First-principles data

Within MACE-MPA-0 (machine-learned potential), Al₃LuSc₂O₉ (space group P3m1, trigonal) is found to have a lowest ω_opt(Γ) (< 0 if imaginary) of 24.09 1/cm.
HfCl4 (space group P2/c) (-2% biaxial strain in the (001) plane) was studied in SCAN (remark: doubtful), where its hole eff. mass (directional harmonic avg.) equals 1.662 m_0.
MgHfCo2 (space group Fm-3m) was studied in DFT-PBEsol, where its calculated band gap equals 0.00 eV.
Y₅TiZn₆ (space group Immm, orthorhombic) was studied in DFT-r2SCAN, where its electronic DOS in a window of about ±0.4 eV centered on the Fermi energy equals 0.785 states/eV per atom.
C₆H₄N₂O (space group P2₁/c, monoclinic) (external pressure of 2 GPa) was studied in rVV10, where its average volume per atom equals 9.2 A^3/atom. Experimentally, C6H4N2O (P21/c) at ambient pressure has a volume of 10.66 Å³/atom (295 K, diffraction).
FeCo (space group R-3m, rhombohedral) (in the FePt lattice) was studied in DFT-PBEsol, where its electronic DOS in a window of about ±0.2 eV centered on the Fermi energy equals 1.269 states/eV per atom, its average Fermi velocity equals 2.580 10⁵ m/s, its DOS spin polarization near EF equals -74.26 %, its largest single-site spin moment (m_max) equals 2.772 Bohr magnetons, its magnetocrystalline anisotropy energy (MAE, easy axis positive) equals -0.294 meV atom⁻¹ and its Ku equals -3.484 MJ/m³. As measured, unstrained Fe0.5Co0.5 (alloy) has a magnetic anisotropy constant of -0.0068 MJ/m³ (293 K, K1; composition in %). As measured, unstrained FeCo (Pm-3m) has an ordered moment of 2.8 μB (for Fe, ordered alloy, approximate, neutron diffraction and magnetization).
NpB2C (space group R-3m) was studied in DFT (LDA), where its net magnetic moment μ equals 0.73 μ_B/atom.
Within DFT-r2SCAN, Eu₂InBi₅ (space group I4/mmm, tetragonal) (remark: not the ground state) is found to have a B0 of 46 GPa.
Within DFT-PBEsol, ordered ZrAuAl₀.₂₅Ga₀.₇₅ (space group P-43m, cubic) is found to have a calculated Eg (direct) of 0.564 eV.
Within HSE12s, Mn₅Pt₄Au (space group P4/mmm, tetragonal) (remark: not the ground state) is found to have a net magnetic moment μ of 2.37 μ_B/atom.
Within DFT-r2SCAN, Bi₃SbTe₃ (space group P2₁/m, monoclinic) is found to have a formation energy from the elements of -0.13 eV atom⁻¹.
Within PET-OMAD-S (machine-learned potential), Pb₃GeS₃Se (space group R3m, rhombohedral) is found to have a lowest ω_opt(Γ) (< 0 if imaginary) of -61.63 1/cm.
Within BEEF-vdW, NaHS (space group P4/nmm, tetragonal) (remark: doubtful: it relaxed to a cell whose proportions differ from the given one's by over 8%) is found to have a formation energy from the elements of -0.73 eV atom⁻¹. In experiments on NaHS (R-3m), the formation enthalpy is -0.8253 eV/atom (298.15 K).
Within PET-OMat-S (machine-learned potential), Ti5Rh3 (space group Im-3m) is found to have a formation energy from the elements of -0.63 eV atom⁻¹.
Hf₂ZnAl (space group P4/mmm, tetragonal) was studied in MACE-MPA-0 (machine-learned potential), where its lowest ω_opt(Γ) (< 0 if imaginary) equals 83.48 1/cm.
ScCuP₂Se₆ (space group P-31c, trigonal) was studied in rev-vdW-DF2, where its calculated band gap equals 0.69 eV.